{"formula": "monoclinic Ga₂TeSe₄", "sg": "C2/m", "xc": "rVV10", "computed smallest direct gap [eV]": 0.940}
{"formula": "trigonal GeSb₄S₇", "sg": "P3̄m1", "case": "ε_biax = +1.5% in the (0001) plane", "xc": "EV93", "mean electron effective mass [m_e]": 0.28}
{"formula": "high tridymite (silicon(IV) oxide)", "case": "+2.25% shear deformation between [112̄0] and [0001]", "experimental value": "unstrained SiO2 (tridymite, P63/mmc): refractive index = 1.47 (high-temperature form); unstrained SiO2 (α-quartz, P3121): exciton binding energy = 0.6 eV (single crystal, approximate, absorption edge minus first exciton peak)", "xc": "HSE06+BSE", "binding energy of the lowest direct exciton [eV]": 1.377, "refractive index at 589 nm with excitons": 1.496}
{"formula": "monoclinic Cs₂Sn₂O₅", "sg": "C2/m", "xc": "HSE06", "computed smallest direct gap [eV]": 3.074}
{"formula": "Y3Cu4Al2", "sg": "C2/m", "xc": "LDA", "volume [Å³/atom]": 18}
{"formula": "tetragonal B₇N₂P₅", "sg": "I4̄m2", "xc": "r2SCAN", "hole mass (harmonic mean over directions) [m_e]": 0.306, "median energy of the optical transitions [eV]": 6.991}
{"formula": "tetragonal silver bismuth ditelluride (AgBiTe₂)", "sg": "I4̄2d", "xc": "PET-OMat-S (machine-learned potential)", "lowest optical phonon at the zone centre (negative if imaginary) [cm⁻¹]": 21.51}
{"formula": "Fe3Si4", "sg": "C2/m", "case": "spins ferromagnetic", "xc": "SCAN", "remark": "doubtful: it includes the strain energy of another functional's geometry", "formation energy [eV/atom]": -0.1}
{"formula": "triclinic PdPt₃Si₄", "sg": "P1̄", "case": "-1.5% strain applied along the [100] axis", "xc": "SevenNet-0 (machine-learned potential)", "volume [Å³/atom]": 15}
{"formula": "tetragonal SrCaMo₂O₈", "sg": "I4̄", "xc": "r2SCAN50", "onset of strong absorption (10 per μm) [eV]": 8.652, "reflectance at 589 nm [%]": 8.466, "refractive index at 589 nm": 1.821, "extinction coefficient at 589 nm": 0.000, "refractive index at 193 nm": 2.038, "extinction coefficient at 193 nm": 0.000}
{"formula": "orthorhombic TaRhCu₂Ni₂", "sg": "Imm2", "xc": "HSE06", "computed band gap [eV]": 0.0}
{"formula": "La3Al4Ge2", "sg": "C2/m", "xc": "HSE06", "bulk modulus [GPa]": 74}
{"formula": "orthorhombic PtPdSi", "sg": "Pnma", "xc": "vdW-DF3-opt1", "computed band gap [eV]": 0.0}
{"formula": "triclinic C₂₈H₁₄Cl₂N₄", "sg": "P1̄", "case": "ε_biax = +1.5% in the (001) plane", "xc": "HSE06+D3(BJ)", "remark": "doubtful: the k-mesh, or the interpolation on it, may be too coarse", "computed smallest direct gap [eV]": 0.235}
{"formula": "orthorhombic Cs₄Au₂BiP", "sg": "Amm2", "xc": "r2SCAN", "formation energy [eV/atom]": -0.6}
{"formula": "tetragonal Y₄AlSb₅", "sg": "I4/m", "case": "cell parameters taken from Y₄ScSb₅", "xc": "PBEsol", "density of states within about 0.2 eV of the Fermi level [states/eV per atom]": 0.339}
{"formula": "monoclinic NbGeSi₂O₈", "sg": "Pm", "xc": "MACE-MPA-0 (machine-learned potential)", "formation energy [eV/atom]": -2.4}
{"formula": "rhombohedral La₂PbI₂", "sg": "R3̄m", "case": "ε_biax = +0.5% in the (001) plane", "xc": "HSE06+D3", "computed band gap [eV]": 0.7}
{"formula": "Li2InScSSe3", "sg": "P1", "case": "on the lattice of Li2InAlSSe3", "xc": "PBEsol", "mean electron effective mass [m_e]": 0.77}
{"formula": "B2 CoGa", "sg": "Pm-3m", "case": "at 5 GPa", "experimental value": "CoGa (CsCl (B2) type, Pm-3m) at ambient pressure: a = 2.87 Å", "xc": "r2SCAN", "lattice constant a [Å]": 2.822, "density [g/cm³]": 9.507, "mean distance to the nearest neighbour [Å]": 2.444, "shortest distance from Ga to its first shell of neighbours [Å]": 2.444, "longest distance from Ga to its first shell of neighbours [Å]": 2.444, "change in volume [%]": -2.317}
{"formula": "VTiTaGe3", "sg": "Imm2", "case": "at 10 GPa", "xc": "r2SCAN", "density of states within about 0.2 eV of the Fermi level [states/eV per atom]": 0.685}
{"formula": "cubic MoCr₄Al", "sg": "F4̄3m", "case": "+0.75% strain applied along the [110] axis", "xc": "LDA", "density of states within about 0.2 eV of the Fermi level [states/eV per atom]": 0.654}
{"formula": "Ba2Cd2AsSbF2", "sg": "P4mm", "xc": "PBEsol", "bulk modulus [GPa]": 47}
{"formula": "hexagonal WC", "sg": "P-6m2", "case": "+1.2% uniaxial strain along [1-100]", "experimental value": "unstrained WC (P-6m2): volume = 10.32 Å³/atom (diffraction)", "xc": "r2SCAN", "volume [Å³/atom]": 10}